formula; symmetry; method; result; experiment
MoFeBe intermetallic; Cmcm; DFT-r2SCAN; "largest site-resolved magnetic moment 2.20 μ_B; net magnetization 0.74 T; abs((N_↑ − N_↓)/(N_↑ + N_↓)) at E_F 19 %; E(lowest non-FM order) − E(FM) 13 meV per magnetic atom"; -
LiNbO3-type FeScO₃; -; r2SCAN linear response, Monte Carlo; linear-response Néel temperature T_N 632 K; Néel temperature = 545 K
hafnium telluride HfTe₃; P2₁/m; DFT-PBE; volume 30.8 Å^3/atom; -
strontium mercury oxide SrHgO₂; C2/c; DFT-HSE06; computed direct gap E_g^dir 4.17 eV; -